With r²SCAN, we obtain for orthorhombic neodymium gallate an E_form of -2.93 eV atom⁻¹.
With r2SCAN+D4, we obtain for 1:2 ordered perovskite barium magnesium tantalate a unit cell dimension a of 5.769 angstrom and a c-axis lattice parameter of 7.089 angstrom. Experiment gives Ba3MgTa2O9 (P-3m1) a = 5.782, c = 7.067 Å (trigonal).
With BLYP, we obtain for fluorite terbium dioxide (Fm-3m, cubic) (4f in valence) a computed bandgap energy of 0.59 eV. When it is measured, the optical gap is 2.0 eV (for charge transfer from O 2p to Tb 4f, at an unstated temperature, by diffuse reflectance).
With GGA-PBE, we obtain for NaV2O4 (C2/c, monoclinic) a cell volume per atom of 11.8 Å^3/atom. In experiments on it, the volume is 11.58 Å³/atom (293 K, diffraction).
Calculations on half-Heusler HfCoSb (F-43m) with BLYP yield a bulk modulus B of 123 GPa.
Calculations on hexagonal gallium nitride with AM05 yield an E_form of -0.52 eV atom⁻¹. As measured, it has a formation enthalpy of -37.7 kcal/mol (standard heat of formation extracted from N2 equilibrium pressure curve, equilibrium N2 pressure).
Calculations on monoclinic sodium antimony disulfide with BLYP yield a cell volume per atom of 27.0 Å^3/atom. As measured, NaSbS2 (P-1) has a volume of 23.95 Å³/atom (diffraction).
With HSEsol, we obtain for scheelite-type calcium molybdate (remark: the highest polar mode's) a frequency of the q = 0 transverse optical mode of 824 1/cm.
With GGA-PBE, we obtain for zero-dimensional perovskite tetracesium lead hexabromide an E_form of -1.60 eV atom⁻¹.
With SCAN, we obtain for holmium phosphate (I41/amd, tetragonal) a second-order elastic constant C33 of 384 GPa, a second-order elastic constant C44 of 73.2 GPa and a second-order elastic constant C66 of 7.8 GPa.
Calculations on CuAl2-type Zr2Ni with vdW-DF2 yield a bulk modulus B of 109 GPa. In experiments on Zr2Ni (I4/mcm), the bulk modulus is 119 GPa (CuAl2 type (C16), extrapolated to 0 K).
With DFT-LDA, we obtain for YbFe2O4 (R-3m, rhombohedral) a magnetization M of 0.03 μB/atom.
Calculations on NaCrSi2O6 (C2/c, monoclinic) with r²SCAN yield a second-order elastic constant C44 of 75.4 GPa and a second-order elastic constant C66 of 102 GPa.
With r2SCANh, we obtain for KAg2SbS3 (P-1, triclinic) a computed bandgap energy of 2.64 eV.
With r²SCAN, we obtain for A15 Zr3Au an E_form of -0.38 eV atom⁻¹.
Calculations on defect chalcopyrite mercury gallium selenide (I-4, tetragonal) with HSE06+D3 yield an E_form of -0.61 eV atom⁻¹.
Calculations on Mg10Si3O14(OH)4 (Pnn2, orthorhombic) with r2SCANh yield a computed bandgap energy of 7.08 eV.
With PBE0, we obtain for pyrophanite (MnTiO3) (R-3) a computed bandgap energy of 4.47 eV.
Calculations on CaF2 (Fm-3m) with r2SCANh yield a shear modulus (isotropic average) of 44.9 GPa, an isotropic Young's modulus of 116 GPa, an isotropic Poisson's ratio of 0.287, a second-order elastic constant C11 of 174 GPa, a second-order elastic constant C12 of 48.9 GPa and a second-order elastic constant C13 of 48.9 GPa. Experiment gives it a shear modulus of 42.64 GPa (fluorite, single crystal, 293 K, Hill average from single-crystal constants, ultrasonic pulse), a Young's modulus of 103 GPa, a Poisson's ratio of 0.28 (fluorite), a C11 of 166 GPa (cubic, single crystal, 298 K) and a C12 of 46.8 GPa.
With SCAN, we obtain for CuCd(SeO3)2 (P21/c, monoclinic) a unit cell dimension a of 7.496 angstrom, a cell parameter along the b axis of 10.440 angstrom, a c-axis lattice parameter of 7.261 angstrom and a beta of 93.71 °.
Calculations on ferberite (FeWO4) (P2/c) with r²SCAN yield a cell volume per atom of 11.0 Å^3/atom. In experiments on it, the volume is 11.31 Å³/atom (diffraction).
With r²SCAN, we obtain for GdPd (Cmcm, orthorhombic) a unit cell dimension a of 3.781 angstrom, a cell parameter along the b axis of 10.667 angstrom and a c-axis lattice parameter of 4.533 angstrom. Experimentally, it has a = 3.736, b = 10.55, c = 4.548 Å (diffraction, on the paper's own axes).
Calculations on hexagonal chromium monohydride with vdW-DF2 yield a cell volume per atom of 7.1 Å^3/atom.
Calculations on 1T-germanium diiodide with HSEsol yield a computed bandgap energy of 2.51 eV. In the lab, GeI2 (P-3m1) shows a band gap of 2.59 eV (optical measurement).